Mo2TaVW4 (P-4m2), niobium dopant on a tantalum site (Nb_Ta), 1 out of 4 | HSE06 | average DOS within approximately ±0.4 eV of the Fermi level: 0.363 states/eV per atom
Ni9Ti2Zr(0001) surface (R-3m), 6.2 Å thick film | EAM (force field) | surface energy: 1.76 J/m^2
BaSr8As6 (R-3), neutral As interstitial, 30-atom cell | DD-PBE0 | theoretical maximum bandgap in the neighbourhood of the Fermi energy: 0.793 eV | theoretical HOMO-LUMO gap: 0.000 eV
AlGaPt2Zr2 (P-6m2), neutral vacant aluminum site (Va_Al), cell size N_atoms = 36 | r2SCAN+SOC | average DOS within approximately ±0.4 eV of the Fermi level: 0.628 states/eV per atom
S2SmTl (R-3m), lanthanum dopant on a samarium site (La_Sm), 1 out of 7 | PBEsol | substitution energy E_sub: -0.63 eV
CsPbBr3 (Cmcm) | r2SCAN | modulus of rigidity (Hill average): 7.18 GPa | polycrystalline Young's modulus (Hill): 18.91 GPa | Poisson's ratio (Hill): 0.317 | polycrystalline P-wave velocity: 2.324 km s⁻¹ | speed of sound (shear waves, polycrystal): 1.204 km s⁻¹ | Debye temperature from elastic constants: 118.4 K [experiment: CsPbBr3 (Pnma): Young's modulus 15.8 GPa]
Ga2SeTe (P63mc) | r2SCAN+D3(BJ) | V/N: 27.4 Å³/atom
IrPTe (P21/c), (001) surface, 12.1 Å film | r2SCAN | surface energy: 1.04 J/m^2
Ge8S5Se2Te (Cm) | PBEsol | V/N: 21.4 Å³/atom
GeMnSc(1 0 0) surface (P4/nmm), 9.5 Å thick film | HSE06 | theoretical band gap Eg: 0.00 eV
AsCsP2Zn4 (P4/mmm) | HSE06 | theoretical maximum bandgap in the neighbourhood of the Fermi energy: 0.937 eV | theoretical HOMO-LUMO gap: 0.937 eV
SeTe3W2 (P-6m2), bismuth dopant on a tungsten site (Bi_W) (site 1 of 3), 1 out of 12 | r2SCANh (remark: doubtful: a missing or small moment may come from starting with too little spin, or none) | total spin moment ms of the cell: 0.000 Bohr magnetons | maximum site-projected spin moment: 0.000 Bohr magnetons
HgSe (Cmc21) | r2SCAN | bulk elastic modulus: 50 GPa [experiment: HgSe (F-43m): bulk modulus 50 GPa]
MgMo4O16Zn3 (C2) | HSE06 | ρ: 5.424 g/cm3 | average distance from each atom to its closest neighbor: 1.842 Å | lattice constant a: 9.403 Å | lattice parameter b: 11.50 Å | unit-cell edge length c: 6.752 Å | β (conventional cell): 133.8 deg
CoRuScZr (P4mm) | HSE06 | average DOS within approximately ±0.2 eV of the Fermi level: 0.341 states/eV per atom | near-EF spin polarization: 34.30 %
HNa2PZn(0 1 0) surface (P21/m), 9.9 Å thick film | HSE06 | ionisation energy: 4.47 eV
ZrVSe4 (P2/m) | rVV10 | formation energy: -0.93 eV per atom
AtTl(0 0 1) surface (Fm-3m), 10.5 Å thick film | HSE06 | theoretical lowest direct bandgap: 2.579 eV
Au7Ca6Ga (R3), closely spaced impurity pair | r2SCAN | shortest Ga···Ga pair distance d_min: 2.555 Å
As2GeMg (I-42d), niobium dopant on a magnesium site (Nb_Mg), 1 out of 10 | DD-RSH-CAM (remark: doubtful) | theoretical maximum bandgap in the neighbourhood of the Fermi energy: 0.535 eV
NiCu5Al4 (Cm) | N12 | average DOS within approximately ±0.2 eV of the Fermi level: 0.292 states/eV per atom
Cr3Si-type AlNb3, cadmium dopant on a niobium site (Cd_Nb), 1 out of 24 | PBEsol | average DOS within approximately ±0.4 eV of the Fermi level: 1.036 states/eV per atom
RuIr2NiAl4 (P4mm), (110) surface, 8.4 Å film | PBEsol | WF: 4.97 eV
Mg2SSe (I-42d), (110) surface, 12.3 Å film | PBEsol | ionisation energy: 6.31 eV